1. RbAlF4 (P4/mbm, #127): PET-MAD-S 1.6 (machine-learned potential) V/N 14 Å3/atom [experiment: volume = 13.75 Å³/atom (diffraction)]
2. CoNi2Si6 (I4/mmm, #139), at 4.5 GPa: GFN1-xTB (tight binding) V/N 14 Å3/atom
3. AgNiAsBr (R3m, #160), at 4.5 GPa: PET-OMAD-S (machine-learned potential) V/N 18 Å3/atom
4. Sn2MgS3 (P4/nmm): rev-vdW-DF2 V/N 26 Å3/atom
5. K5AuO2I2 (Pbam), at 2 GPa: WC V/N 25 Å3/atom [experiment: K5AuO2I2 (Pbam) at ambient pressure: volume = 27.84 Å³/atom (diffraction)]
6. NiO (R-3m, #166): PET-OMat-S (machine-learned potential) V/N 9 Å3/atom [experiment: NiO (Fm-3m): volume = 9.11 Å³/atom (diffraction)]
7. Hg4Te3Se (P-43m, #215): PET-MAD-S 1.6 (machine-learned potential) V/N 34 Å3/atom
8. Fe2CoAu (P4/mmm, #123), -1.5% biaxial strain in the (110) plane: EAM (force field) V/N 12 Å3/atom
9. Ru2FeSn (Fm-3m, #225): r2SCAN V/N 15 Å3/atom [experiment: volume = 14.91 Å³/atom (diffraction)]
10. CsNbWO6 (Imma, #74), +4.5% biaxial strain in the (100) plane: PBE V/N 17 Å3/atom
11. PdCuNiSn (F-43m, #216), at 5 GPa: PET-OMAD-S (machine-learned potential) V/N 14 Å3/atom
12. GeSi3 (R3m, #160), -3% biaxial strain in the (0001) plane: PBE V/N 20 Å3/atom